Calculated properties

When MnV3Fe4Co4Si4 in P-43m is calculated with GGA-PBE, the atomic volume is 11 A^3/atom. When ordered CdS0.75Se0.25 in Amm2 is calculated with r²SCAN, the atomic volume is 26 A^3/atom. We ran GGA-PBE on HfGeO4 in Cmmm and found that its atomic volume is 11 A^3/atom. As measured, HfGeO4 (I41/a) has a volume of 10.34 Å³/atom (diffraction). We ran GGA-PBE on Ba3Zn3As2TeO14 in P321 and found that its atomic volume is 16 A^3/atom. We ran PET-OMat-S (machine-learned potential) on chalcopyrite-type ZnSnSb2 and found that its atomic volume is 33 A^3/atom. When Co2PdNi4 in C2/m is calculated with EAM (force field), the atomic volume is 12 A^3/atom. When D019 Ti3In in P63/mmc is calculated with GGA-PBEsol, the atomic volume is 17 A^3/atom. When fcc Co is calculated with GGA-PBEsol, the atomic volume is 10 A^3/atom. When it is measured, the volume is 11.17 Å³/atom (diffraction).